First-principles data

crystal  space group  system  method  remark  result  experiment
C4 Hf3 Nb1  Pmmm, no. 47  -  rSCAN  -  electronic DOS in a window of about ±0.2 eV centered on the Fermi energy 0.203 states/eV per atom  -
Si1 Ti2  Immm, no. 71  -  mBEEF  doubtful: it includes the strain energy of another functional's geometry  E$_{f}$ -0.4 eV atom⁻¹  -
ordered Sc$_{0.75}$Ga$_{0.25}$N  Pmmm, no. 47  biaxially strained by +1.6% in the (010) plane  DFT-PBEsol  -  volume per atom 11 Å³ per atom  -
Ag1 Fe1 Sb1  P4/nmm, no. 129  -  PET-OMat-S (machine-learned potential)  -  second-order elastic constant C$_{44}$ 19.68 GPa; ν$_{VRH}$ 0.353; isotropic aggregate V$_{P}$ 3.616 km/s; transverse sound velocity v$_{t}$ of the polycrystalline aggregate 1.725 km/s; θ$_{D}$ from the mean sound velocity 217.9 K  -
As2 O2 S3 Sr2  C2/m, no. 12  -  optB86b-vdW  doubtful: it includes the strain energy of another functional's geometry  E$_{f}$ -1.6 eV atom⁻¹  -
ordered MgHf$_{0.5}$Ti$_{0.5}$Ag$_{4}$  Immm, no. 71  -  DFT-HSE06  -  electronic DOS in a window of about ±0.4 eV centered on the Fermi energy 0.340 states/eV per atom; mixing energy relative to MgTiAg$_{4}$ and MgHfAg$_{4}$ in the Cmmm structure 0.725 meV atom⁻¹  -
LiRhF6  R-3  -  DFT-PBEsol  doubtful: two programs disagree under PBEsol  volume per atom 13 Å³ per atom  volume = 12.33 Å³/atom (diffraction)
strontium selenate (SrSeO$_{4}$)  I4$_{1}$/a, no. 88  -  DFT (LDA)  -  volume per atom 13 Å³ per atom  SrSeO4 (P21/c): volume = 14.52 Å³/atom (diffraction)
ordered Cs$_{0.5}$Rb$_{0.5}$K$_{2}$TeH  I4/mmm, no. 139  -4.5% [110] uniaxial strain  DFT-PBEsol  -  lowest q = 0 optical phonon frequency ν$_{opt}$ (minus sign if imaginary) -27.94 cm^-1; ⟨ε$_{∞}$⟩ 4.112; mean long-wavelength refractive index 2.028  -
BaAuSn3  I4mm  -  PET-OMat-S (machine-learned potential)  -  lowest q = 0 optical phonon frequency ν$_{opt}$ (minus sign if imaginary) 44.71 cm^-1  -
Ca1 In2 Sn2  P$\bar{3}$m1, no. 164  fixed CaIn$_{2}$Ge$_{2}$ cell  DFT-HSE06  -  electronic DOS in a window of about ±0.2 eV centered on the Fermi energy 0.120 states/eV per atom  -
ordered Ga$_{0.25}$Al$_{0.75}$P$_{0.75}$Sb$_{0.25}$  Amm2, no. 38  -  DFT-PBEsol  -  transverse sound velocity v$_{t}$ of the polycrystalline aggregate 3.470 km/s; θ$_{D}$ from the mean sound velocity 407.7 K  -
ZrV4W  F-43m  -  DFT (LDA)  -  electronic DOS in a window of about ±0.2 eV centered on the Fermi energy 1.382 states/eV per atom  -
Br1 Cl2 K1  R$\bar{3}$m, no. 166  -  DFT (LDA)  -  bulk modulus 23 GPa  -
Ni1 Sn1  Pm$\bar{3}$m, no. 221  -  DFT (LDA)  -  volume per atom 15 Å³ per atom  Ni1 Sn1 (P63/mmc): volume = 18.18 Å³/atom (diffraction)
Mn1 Os2 Sc2 Sn1  P$\bar{3}$m1, no. 164  -  MACE-MPA-0 (machine-learned potential)  -  second-order elastic constant C$_{44}$ 70.00 GPa; ν$_{VRH}$ 0.271; isotropic aggregate V$_{P}$ 4.874 km/s; transverse sound velocity v$_{t}$ of the polycrystalline aggregate 2.732 km/s; θ$_{D}$ from the mean sound velocity 353.9 K  -